Calculated properties

Compound & Symmetry & Case & Functional & Remark & Result & experimental value \\
\hline
CoMnO3 & R-3, #148 & - & HSE & - & atomic volume 10 Å^3/atom & - \\
ScNbO4 & Pnc2 & - & PET-OMAD-S (machine-learned potential) & - & Hill shear modulus 64.08 GPa; Young's modulus (Voigt–Reuss–Hill average) 169.1 GPa; ν (Hill average) 0.319; longitudinal sound velocity vl (polycrystalline) 7.067 km s⁻¹; transverse acoustic velocity vT in polycrystalline form 3.640 km s⁻¹; elastic Debye temperature θD 536.9 K & - \\
Ba2AgP & R-3m, #166 & - & r²SCAN & - & lattice constant a 4.711 Å; c 24.13 Å; density 4.443 g cm⁻³; mean nearest-neighbour distance 3.294 Å & - \\
alpha-AuO2F6 & - & P = 3 GPa & B3LYP & - & computed energy gap 2.5 eV & - \\
Al4PAs3 & R3m, #160 & (0001) in-plane biaxial strain of +2% & DD-r2SCANH & - & computed minimum direct energy gap 2.704 eV & - \\
IrPt3 & P4/mmm, #123 & - & r²SCAN & without LO-TO splitting & highest-frequency Γ mode without LO–TO splitting 188 1/cm & - \\
B3N2As & C222 & - & GGA-PBEsol & - & average electron effective mass 0.30 m0 & - \\
CaIrO3-type MgGeO3 & - & (100) in-plane biaxial strain of +0.5% & rigid-ion Morse (force field) & - & atomic volume 9 Å^3/atom & unstrained MgGeO3 (C2/c): volume = 10.88 Å³/atom (293 K, diffraction) \\
PbIrF6 & R-3, #148 & - & r²SCAN & - & ΔHf -2.0 eV per atom & - \\
TiVNb6 & P4/mmm, #123 & in the unit cell of TiVMo6 & r2SCAN+SOC & - & computed energy gap 0.0 eV & - \\
CoAg7 & Fmmm, #69 & - & r2SCAN+rVV10 & - & net spin moment 0.0 μB per atom & - \\
ZrNbV4 & F-43m, #216 & - & GGA-PBEsol & - & lowest optical phonon frequency at Γ (imaginary shown as negative) 172.2 1/cm & - \\
TaAsO5 & P4/nmm, #129 & - & WC & doubtful: it includes the strain energy of another functional's geometry & ΔHf -2.0 eV per atom & - \\
thortveitite-type Sc2Ge2O7 & C2/m, #12 & - & HSE & - & ΔHf -2.7 eV per atom & - \\
NaInSTe & Cc & - & r2SCAN+SOC & - & atomic volume 32 Å^3/atom & - \\
Ir4NiAu & P4/mmm & - & GGA-PBEsol & - & ΔHf 0.2 eV per atom & - \\
K5AuO2Te & P4/mmm, #123 & - & PET-OMAD-S (machine-learned potential) & - & elastic stiffness constant C44 7.18 GPa; ν (Hill average) 0.293; longitudinal sound velocity vl (polycrystalline) 3.304 km s⁻¹; transverse acoustic velocity vT in polycrystalline form 1.789 km s⁻¹; elastic Debye temperature θD 193.4 K & - \\
GdCuMnGe2 & I-4m2 & - & r²SCAN & - & ΔHf -0.6 eV per atom & - \\
LuCuAl & P6_3mc, #186 & in the unit cell of LuCuSn & HISS+SOC & - & computed energy gap 0.0 eV & - \\
TaRh2Al & P4/mmm, #123 & - & GGA-PBEsol & - & ΔHf -0.8 eV per atom & - \\
1T-TiSe2 & - & -1.2% [1-100] uniaxial strain & HSE12s & - & DOS within ~0.2 eV of EF 0.096 states/eV per atom & - \\
Sn5Si2C & P3m1 & - & r²SCAN & - & computed energy gap 0.0 eV & - \\
CaMn2Bi2 & I4/mmm, #139 & P = 0.5 GPa & r²SCAN & - & atomic volume 27 Å^3/atom & - \\
TaNbSiC3 & P3m1 & - & r²SCAN & - & atomic volume 13 Å^3/atom & - \\